First-principles data

When KBiO2 (C2/c) is measured, the volume is 18.92 Å³/atom (diffraction). potassium bismuth oxide (KBiO<sub>2</sub>) (C2/c) was studied in r2SCAN, where its cell volume per atom equals 19 Å³/atom.

Within r2SCAN, strontium rhenium silicide (SrRe<sub>2</sub>Si<sub>2</sub>) (I4/mmm) is found to have a cell volume per atom of 18 Å³/atom.

Within r2SCAN, manganese(II) aluminate spinel (Fd-3m) is found to have a cell volume per atom of 10 Å³/atom.

When CuGaS2 (I-42d) is measured, the volume is 18.75 Å³/atom (diffraction). chalcopyrite CuGaS2 (I-42d) was studied in r²SCAN+rVV10, where its cell volume per atom equals 18 Å³/atom.

Within HSE06, Ra<sub>2</sub>BaPoO<sub>6</sub> (Fm-3m) is found to have a cell volume per atom of 19 Å³/atom.

Measurements on CeAgSb2 (P4/nmm) find a volume of 25.53 Å³/atom (diffraction). cerium silver antimonide (CeAgSb<sub>2</sub>) (P4/nmm) was studied in r2SCAN, where its cell volume per atom equals 26 Å³/atom.

In experiments on LuIrSi (Pnma), the volume is 16.97 Å³/atom (diffraction). Within r2SCAN, lutetium iridium silicide (LuIrSi) (Pnma) is found to have a cell volume per atom of 17 Å³/atom.

calcium palladium boride (Ca<sub>2</sub>Pd<sub>3</sub>B) (R-3m) was studied in r2SCAN, where its cell volume per atom equals 17 Å³/atom.

cesium rubidium oxide (CsRbO) (R-3m) was studied in r2SCAN, where its cell volume per atom equals 31 Å³/atom.

Within r2SCAN, CaLaPb intermetallic (Pnma) is found to have a cell volume per atom of 34 Å³/atom.

NaRuB2O6 (P21) was studied in r2SCAN, where its cell volume per atom equals 12 Å³/atom.

Within r2SCAN, Al<sub>7</sub>O<sub>3</sub>N<sub>5</sub> (R3m) is found to have a cell volume per atom of 10 Å³/atom.

As<sub>2</sub>SeS<sub>2</sub> (Cmc2<sub>1</sub>) was studied in r²SCAN+rVV10, where its cell volume per atom equals 26 Å³/atom.

Within PBE, FeZrOF<sub>5</sub> (Cmc2<sub>1</sub>) is found to have a cell volume per atom of 17 Å³/atom.

Within r2SCAN, CaMn2P2 (P-3m1) is found to have a cell volume per atom of 19 Å³/atom.

lithium strontium gold phosphide (LiSr<sub>2</sub>AuP<sub>2</sub>) (P-6m2) was studied in r²SCAN+rVV10, where its cell volume per atom equals 23 Å³/atom.